DFT results

Within GGA-PBEsol, Ag₄CuAl₅ in P6̄m2 (-2.25% uniaxial deformation along [0001]) (remark: doubtful) is found to have a ΔE vs. the undeformed cell of 4.567 meV per atom. Within GGA-PBE, Ag₆SnSb in Pmm2 is found to have a density of states within about 0.2 eV of the Fermi energy of 0.250 states/eV per atom. Within GGA-PBE, PrCrRe3Si2 in Pnnm is found to have a formation enthalpy of -0.35 eV atom⁻¹. lead metasilicate in Pm3̄m (cell parameters taken from PbGeO₃) was studied in DFT-LDA, where its ⟨dNN⟩ equals 2.062 Å and its average distance from the Si site to its 6 nearest neighbors equals 1.904 Å. ScGaO₃ in C2/m was studied in DFT-LDA (remark: doubtful), where its hole eff. mass (directional harmonic avg.) equals 1.352 m_0. Within PET-OMat-S (machine-learned potential), Sc2TiNbAg4 in Pmm2 is found to have a mean atomic volume of 18.7 Å3/atom. LaCrO3 in Pnma was studied in GGA-PBE (remark: not the ground state), where its calculated band-gap energy equals 0.87 eV. As measured, it has an optical gap of 3.4 eV (orthorhombic, optical measurement). CsAgF₃ in I4/mcm ((001) plane strained biaxially by +0.8%) was studied in r²SCAN, where its lattice strain Δd/d0 of the (001) planes equals -0.633 %. Within GGA-PBE, ZrTi₂N₃ in P3̄m1 is found to have a mean atomic volume of 10.5 Å3/atom. MgZn₃O₄ in Pm (+2.25% shear deformation between [001] and [100]) was studied in rigid-ion Morse (force field), where its ΔE vs. the undeformed cell equals 0.777 meV per atom and its shear component of the stress tensor equals 0.944 GPa. Within GGA-PBEsol, TiVO4 in I-4m2 (started as F222) is found to have a density of states within about 0.4 eV of the Fermi energy of 0.446 states/eV per atom, a degree of spin polarisation around EF of 83.77 %, a largest local spin magnetic moment μ_spin of 0.714 μB and an energy relative to the Pmc21 phase of -11.93 meV per atom. Within GGA-PBEsol, CuZn₅O₆ in P3m1 (+1.5% shear deformation between [112̄0] and [0001]) is found to have a ⟨dNN⟩ of 1.962 Å, a minimum first-shell distance around O of 1.945 Å and a longest O bond length in the first coordination shell of 2.003 Å. Within GGA-PBEsol, CdCo₅O₆ in P3m1 (external pressure of 8 GPa) is found to have a density of states within about 0.4 eV of the Fermi energy of 0.939 states/eV per atom, a degree of spin polarisation around EF of -76.73 % and a largest local spin magnetic moment μ_spin of 2.363 μB. W₂S₃Se in P3m1 was studied in PBE+D3(BJ), where its mean atomic volume equals 18.0 Å3/atom. VCoSi in F-43m was studied in GGA-PBE, where its hole eff. mass (directional harmonic avg.) equals 0.680 m_0. CsTlCl3 in Fm-3m was studied in GGA-PBEsol, where its formation enthalpy equals -1.36 eV atom⁻¹. CrTiHfN3 in P3m1 was studied in r2SCAN+rVV10, where its density of states within about 0.4 eV of the Fermi energy equals 0.271 states/eV per atom and its largest local spin magnetic moment μ_spin equals 2.438 μB. In₂AlP₃ in I4̄m2 was studied in r²SCAN, where its Voigt–Reuss–Hill shear modulus equals 39.44 GPa, its VRH Young's modulus equals 100.8 GPa, its elastic stiffness coefficient c11 equals 137.5 GPa, its elastic stiffness coefficient c12 equals 32.11 GPa and its elastic stiffness coefficient c13 equals 58.00 GPa. Within vdW-DF-cx, Li2ZrWO6 in R3 (-1.5% biaxial strain in the (0001) plane, other dimensions held) is found to have a calculated band-gap energy of 3.18 eV. WReSe₄ in P6̄m2 was studied in r2SCAN+rVV10, where its density of states within about 0.2 eV of the Fermi energy equals 0.358 states/eV per atom, its degree of spin polarisation around EF equals 86.22 % and its largest local spin magnetic moment μ_spin equals 0.935 μB. Si₂CGe in Pmn2₁ ((001) plane strained biaxially by +1.5%) was studied in PET-MAD-S 1.6 (machine-learned potential), where its mean atomic volume equals 15.2 Å3/atom. KLaSn₂O₆ in P4/mmm was studied in HSE06@PBE, where its calculated band-gap energy equals 3.56 eV. AgGaSSe in Pm ((010) plane strained biaxially by -2.25%, remaining dimensions unchanged) was studied in PBE+D3(BJ) (remark: doubtful), where its density of states within about 0.2 eV of the Fermi energy equals 0.334 states/eV per atom and its ΔE vs. the undeformed cell equals 11.05 meV per atom. Ge₃Sn₃N₈ in P6̄ was studied in DFT-LDA, where its calculated band-gap energy equals 0.57 eV. Within GGA-PBE, ThCr2Si2-type BaRh₂As₂ in I4/mmm is found to have a density of states within about 0.2 eV of the Fermi energy of 0.645 states/eV per atom. HfNbC2 in Fd-3m was studied in GGA-PBE, where its mean atomic volume equals 11.8 Å3/atom. NaNi₄Sb₁₂ in Im3̄ was studied in r²SCAN, where its calculated band-gap energy equals 0.00 eV. Within r²SCAN, zinc-blende mercury selenide is found to have a bulk modulus B0 of 50 GPa. In experiments on HgSe (F-43m), the bulk modulus is 50 GPa. Within GGA-PBEsol, La2CoO4 in Cmce (started as Cmce) is found to have a largest local spin magnetic moment μ_spin of 1.458 μB and an energy relative to the I4/mmm phase of -2.07 meV per atom. In experiments on it, the ordered moment is 2.9 μB (for Co). Within PET-OMat-S (machine-learned potential), w-BN in P63mc is found to have a formation enthalpy of -1.24 eV atom⁻¹. In experiments on BN (P63mc), the formation enthalpy is -262 kJ/mol (w-BN (wurtzitic), 298 K, derived from measured w-BN to h-BN transformation enthalpy, differential scanning calorimetry). Within GGA-PBE, delafossite PtCoO₂ is found to have a mean Fermi velocity ⟨vF⟩ of 5.372 10⁵ m/s. Y₂AlN₃ in P3̄m1 (external pressure of 8 GPa) was studied in GGA-PBEsol, where its calculated band-gap energy equals 0.29 eV.